| compound | symmetry | system | functional | remark | result | measured |
|---|---|---|---|---|---|---|
| ⅔ As + ⅓ P on Ge(111) at +0.7% strain | - | - | Our DFT code (LDA) | - | energy change upon grafting 0.381 eV per site; ionization potential 5.31 eV; electron affinity χ 5.31 eV | - |
| TbMgNi4 | #216 | - | r2SCAN | 4f moments left out | net magnetization 0.10 μB per atom | - |
| ilmenite KSbO3 | - | - | r2SCAN | - | E_form -1.78 eV atom⁻¹ | - |
| Tl3IBr2 | #123 | - | HSE06 with spin-orbit coupling | - | minimum direct gap minus fundamental gap from HSE06 with spin-orbit coupling 0.64 eV; decrease in the HSE06 bandgap on including SOC 0.91 eV | - |
| rock-salt ScAs | - | - | PBE | - | atomic volume 20.6 Å³ per atom | volume = 20.39 Å³/atom (diffraction) |
| H–Si(O)(O)–O–Si–CCH dimers at −2% strain | - | - | Quantum ESPRESSO (PBE, equivalent core) | - | O 1s core-level shift -0.19 eV; right-atom Si 2p core level shift 1.66 eV | - |
| Ba2Rh3In | #194 | - | r2SCAN | - | net magnetization 0.00 μB per atom | - |
| silicon (111) surface strained by −3% with CH3 groups on two thirds of its sites and bromine on the rest | - | - | Our DFT code (LDA) | - | energy change upon grafting -0.143 eV per site | - |
| NiO/MgO/MgO/Au(100) at −0.5% strain | - | - | Our DFT code (PBE) | - | electronic work function φ 4.59 eV; E_order 126 meV; film stress -0.180 N/m; work of separation per unit area 0.476 J/m² | - |
| Hf3Si2N6 | P-3m1 | (0001) surface | r2SCAN | - | surface formation energy 0.03 J/m² | - |
| PbO2 | #225 | - | PBE | - | net magnetization 0.00 μB per atom | - |
| TiC on 2.1 nm HfO2 and 0.5 nm SiO2, cap plane with 1 Al and 2 Zr, oxygen plane with 3 vacant, contact plane with 4 vacant, second plane with 3 N and 1 O | - | - | Our DFT code (PBE) | - | gate-source threshold voltage 0.611 V; log10 of the gate leakage current density -5.90 A/cm²; channel sheet carrier density 1.49 10¹²/cm²; effective work function (EWF) 4.81 eV; work of separation per unit area 9.52 J/m² | - |
| AcInGe | #74 | - | r2SCAN | - | net magnetization 0.00 μB per atom | - |
| WO2I2 | Imm2 | - | r2SCAN | - | atomic volume 25.3 Å³ per atom | - |
| TiFeRuSi | #216 | - | r2SCAN | - | E_form -0.71 eV atom⁻¹ | - |
| Ca2Pd3Ge | R-3m | - | r2SCAN+rVV10 | - | net magnetization 0.00 μB per atom | - |
| (110)-oriented Tl3VS4 surface | #217 | - | r2SCAN+rVV10 | - | semilocal EA 3.52 eV; ionisation energy I at the semilocal level 5.63 eV | - |
| Pt3Sn/Ag(111) at +1.5% strain, 110 °C | - | - | RPBE harmonic vibrations | - | adsorbate–substrate stretch frequency of on-top CO 450 cm⁻¹; wavenumber of the C–O stretching vibration of CO adsorbed atop 2043 cm⁻¹ | - |
| L21 Ru2VGa | - | - | r2SCAN+rVV10 | - | E_form -0.56 eV atom⁻¹ | - |
| 20 nm layer of Ga17In19N36:Sr | - | - | VASP (PBE+U) | - | trap energy measured from the top of the valence band 0.7611 eV; e⁻ capture barrier 0.0756 eV; base-10 logarithm of the SRH lifetime τ_SRH -9.19 s; log₁₀ η_IQE (J = 10 A/cm²) -2.33 % | - |
| GaSb, doped with 10^20.1 cm⁻³ Be, grown at 700 °C with anion share 0.83 | - | - | Our DFT code (r2SCAN) | - | log10 of the p-type carrier density in 1/cm³ 20.10; acceptor level EA 0.00997 eV; base-10 logarithm of the equilibrium solubility in cm⁻³ 20.60; supersaturation (μ − μ_sat) -0.339 eV | - |
| Ti3Rh9Pt6H2 | #5 | - | r2SCAN | - | atomic volume 13.3 Å³ per atom | - |
| Si: silicon with 1 C and 3 O added, and 1 Si removed, structure 8d5508 | - | - | r2SCAN | - | total energy change from the initial state -1.14 eV | - |
| LuPdAu2 | #123 | - | PBEsol | - | net magnetization 0.00 μB per atom | - |
| CsBS2 | P-6m2 | - | r2SCAN | - | E_form -0.99 eV atom⁻¹ | - |
| 0.5 µm of In4AsP3, doped to 1e15 cm⁻³ | - | - | PBEsol | - | energy above the parent binary compounds 4.5 meV atom⁻¹ | - |
| AlAs containing 10^18.1 Be atoms/cm³, grown at 600 °C and anion richness 0.55 (0 = anion-poor, 1 = anion-rich) | - | - | Our DFT code (r2SCAN) | - | log10 of the p-type carrier density in 1/cm³ 17.94; acceptor level EA 0.0578 eV; base-10 logarithm of the compensating charge per cubic centimeter 12.29; supersaturation (μ − μ_sat) -0.278 eV | - |
| La2Ni2Si | #139 | - | r2SCAN | - | crystallographic density Dx 6.59 g cm⁻³; E_coh per atom 4.58 eV atom⁻¹; electronic density of states at the Fermi level N(EF) 0.74 per eV per atom | - |
| ordered Ge0.5Si0.5O2 | #109 | - | r2SCAN | - | r2SCAN high-frequency relative permittivity 3.60 | - |
| Ba3Al5 | #194 | - | PBE | - | calculated electronic band gap 0.00 eV | - |
| AuOF | #148 | - | r2SCAN+D4 | - | E_form -0.64 eV atom⁻¹ | - |
| Cs6BiTe | Amm2 | - | rev-vdW-DF2 | - | atomic volume 68.4 Å³ per atom | - |